Calculated properties

## cubic Ca2NiPd (space group #225)
GGA-PBEsol results
compression modulus: 59 GPa

## TaRh (space group P4/mmm)
GGA-PBEsol results
formation energy from the elements: -0.48 eV per atom

## tetragonal FePd3Al4 (space group #123)
SOGGA results
cell volume per atom: 13.3 Å^3/atom

## tetragonal Tl2MgSiS4 (space group #121)
HSE06 hybrid DFT results
density: 4.994 g/cm3
mean distance to the closest neighbouring atom: 2.439 Å
unit-cell parameter a: 7.880 Å
lattice constant c: 6.312 Å
⟨d_NN⟩ (Tl site, 14-fold coordination): 3.516 Å

## trigonal MgZn3Se2Te2 (space group #156), under biaxial strain of -2.4% in the (0001) plane
HSE06 hybrid DFT results
perpendicular strain ε_⊥ along the (0001) normal: 1.448 %

## trigonal LiLaSTe (space group #156)
MACE-MPA-0 (machine-learned potential) results
compression modulus: 34 GPa

## tetragonal MnAlSn (space group #107)
r2SCAN meta-GGA results
average electron effective mass: 1.03 m_e

## orthorhombic Hg3Zn2Se5 (space group #44)
r2SCAN+D4 results
cell volume per atom: 26.3 Å^3/atom

## Zr4NiGa (space group I422)
r2SCAN meta-GGA results
(ρλ)_c: 13.31 10⁻¹⁶ Ω m²

## tetragonal CdHgZn2Te4 (space group #111)
GGA-PBEsol results
cell volume per atom: 31.0 Å^3/atom

## orthorhombic AuC2N3 (space group #63), under biaxial strain of -1.2% in the (001) plane
r2SCAN+D3(BJ) results
cell volume per atom: 13.4 Å^3/atom

## Co2Fe3 (space group C2/m), +2.4% biaxial strain in the (001) plane, other dimensions held
r2SCAN meta-GGA results
remark: without LO-TO splitting
top zone-centre optical mode: 268 cm^-1

## orthorhombic CaZr2TeO8 (space group #65), under biaxial strain of +3% in the (001) plane
SevenNet-l3i5+D3(BJ) (machine-learned potential) results
remark: without LO-TO splitting
top zone-centre optical mode: 719 cm^-1

## rhombohedral Cd3ZnSe2Te2 (space group #160)
Stillinger-Weber (force field) results
remark: without LO-TO splitting
top zone-centre optical mode: 270 cm^-1

## tetragonal Sc4Au4CuAg3 (space group #107)
GGA-PBEsol results
compression modulus: 123 GPa

## W3N (space group P6322)
vdW-DF-C09 results
cell volume per atom: 13.2 Å^3/atom

## tetragonal SrTiGe (space group #129)
SevenNet-0 (machine-learned potential) results
remark: doubtful: it relaxed to a cell whose proportions differ from the given one's by over 8%
formation energy from the elements: -0.55 eV per atom

## tetragonal Ti3Sn (space group #139)
r2SCAN meta-GGA results
phonon-induced electrical resistivity parallel to the basal plane at 300 K: 52.23 μΩ cm
phonon resistivity ρ_ph parallel to c at T = 300 K: 69.92 μΩ cm
electron-phonon coupling parameter: 0.540
mean free path of electrons at 300 K: 2.599 nm

## orthorhombic BeCa2O3 (space group #44)
HISS results
calculated bandgap energy: 4.91 eV

## RbBrF2 (space group P63/mmc), +2.25% shear strain between [0001] and [1-100]
DD-RSH-CAM results
calculated minimum direct band gap: 8.038 eV

## rhombohedral CdHg3S3Se (space group #160)
GGA-PBEsol results
remark: without LO-TO splitting
top zone-centre optical mode: 278 cm^-1

## cubic CrFeCoSi (space group #216)
MS2 results
remark: doubtful
total magnetic moment per atom: 0.75 μB/atom
observed: CrFeCoSi (alloy, Fm-3m): saturation moment per atom = 0.705 μB (saturation magnetization)

## orthorhombic Ga2Al2N3P (space group #35), under biaxial strain of +1.5% in the (001) plane
MS0 results
cell volume per atom: 13.2 Å^3/atom

## trigonal HfTiSn2C4 (space group #156), under biaxial strain of -1% in the (11-20) plane
r2SCAN meta-GGA results
perpendicular strain ε_⊥ along the (11-20) normal: 0.779 %

## tetragonal TiIr
PET-OMAD-S (machine-learned potential) results
wavenumber of the lowest-lying optical phonon at the Brillouin zone centre (negative if imaginary): 168.7 cm^-1

## orthorhombic Au3In (space group #25)
r2SCAN meta-GGA results
density: 15.66 g/cm3
mean distance to the closest neighbouring atom: 2.870 Å
unit-cell parameter a: 3.462 Å
b-axis length: 4.525 Å
lattice constant c: 4.777 Å
⟨d_NN⟩ (In site, 12-fold coordination): 3.010 Å

## TiAu2Ga (space group P63/mmc)
r2SCAN meta-GGA results
electronic DOS in a window of about ±0.2 eV centered on the Fermi energy: 0.712 states/eV per atom

## rhombohedral CdZn3Te4 (space group #160)
PET-MAD-S 1.6 (machine-learned potential) results
κ_l,avg (300 K): 7.399 W/m·K
κ_L (⊥ c, 300 K): 8.522 W/m·K
c-axis component of the lattice thermal conductivity tensor at 300 K: 5.154 W/m·K
isotopically pure lattice thermal conductivity κ_pure at 300 K, averaged over x, y and z: 7.627 W/m·K

## Sc3Rh2Ag (space group P4/mmm)
r2SCAN+SOC results
remark: doubtful
electronic DOS in a window of about ±0.2 eV centered on the Fermi energy: 0.460 states/eV per atom

## rhombohedral Ba2BiTaO6 (space group #148), under biaxial strain of +2% in the (10-10) plane
HISS results
remark: doubtful: the cells may differ in a second way, such as a distortion that only some of them made, so their differences needn't come from the stated change
calculated minimum direct band gap: 4.011 eV
observed: Ba2BiTaO6 (R-3): band gap = 3.2 eV (film, 40 nm, optical absorption)

## monoclinic BiSAt (space group #11), +4.5% uniaxial deformation along [100]
HSE06+D3(BJ) results
remark: without LO-TO splitting
top zone-centre optical mode: 260 cm^-1

## orthorhombic AuBPAs (space group #25)
PET-OMat-S (machine-learned potential) results
compression modulus: 106 GPa